First-principles data

## D019 V3Sn (P63/mmc), at 8 GPa
DFT-r2SCAN results
mean atomic volume: 14.7 Å³/atom
expt.: V3Sn (P63/mmc) at ambient pressure: volume 15.99 Å³/atom (diffraction)

## Cs6OCl4 (No. 167)
MACE-MPA-0 (machine-learned potential) results
mean atomic volume: 40.8 Å³/atom
expt.: volume 38.18 Å³/atom (diffraction)